Computed values

formula	symmetry	observed	theory	theoretical band gap [eV]
Al3BO6	Pnma	-	HSE06	7.59
F4 Tc1	I4/mmm	-	HSE06	2.64
Cd1 Ga1 In1 N4 Sn1	Pc	-	r²SCAN+rVV10	0.45
β-Be3N2	-	Be3N2 (Ia-3): band gap 3.8 eV (film, ellipsometry)	HSE06	4.65
Ba1 O6 Pb1 Sn2	R3	-	an optimally tuned hybrid with spin-orbit coupling	3.10
Ga3 H1 Li1 N3	P3m1	-	HSE06	3.40
Cd2 S8 Sb1 Sc3	R-3m	-	HSE06	1.00
As2 Cd1 Ge3 P4 Zn2	Fdd2	-	HSE06	1.65